PtLi5 [C2/m] / SevenNet-0 (machine-learned potential) / volume: 16.6 Å³/atom
Hf4SnS7Se3 [P3m1, no. 156], uniaxial strain ε = +1.6% along [11-20] / PET-OMat-S+D3(BJ) (machine-learned potential) / volume: 22.8 Å³/atom
Pb4MnSe2Te3 [I4mm], +1.2% biaxial strain in the (001) plane / DFT (PBEsol) (remark: not the ground state) / volume: 30.2 Å³/atom
Nb3Mo3PbGe [R3, no. 146], uniaxial strain ε = +1% along [0001] / DFT (r2SCAN) / volume: 17.1 Å³/atom
LiAgCrO4 [I-4, no. 82] / mBEEF / volume: 14.8 Å³/atom
Ti2Ni2SiGe [P2_1/m, no. 11], under an applied pressure of 12 GPa / DFT (r2SCAN) / volume: 12.6 Å³/atom
Sn2NiF6 [P-3, no. 147], ↑↓↑↓ spin stacking of (10-11) planes / rVV10 / volume: 13.7 Å³/atom
MnFeCoNi [I-4m2, no. 119], under an applied pressure of 12 GPa / DFT (PBEsol) / volume: 9.9 Å³/atom
In2Ge2O7 [P4_32_12, no. 96] / MACE-MPA-0 (machine-learned potential) / volume: 12.6 Å³/atom; vs experiment: In2Ge2O7 (C2/m): volume 12.73 Å³/atom (300 K, diffraction)
Ga4NP2Sb [P3m1, no. 156] / DFT (PBEsol) / volume: 19.7 Å³/atom
LiSr2CuO4 [P4/mmm] / hybrid DFT (HSE06) / volume: 13.2 Å³/atom
GeSi7C2 [Imm2, no. 44] / DFT (r2SCAN) / volume: 15.8 Å³/atom